- CaZn₂F₆ (Pbcn), ion: Mn2+: a hybrid's calculation of manganese's light (HSE06 ΔSCF on r²SCAN+U's structure, scaled to measurement) emission energy Eem of Mn²⁺ 2.322 eV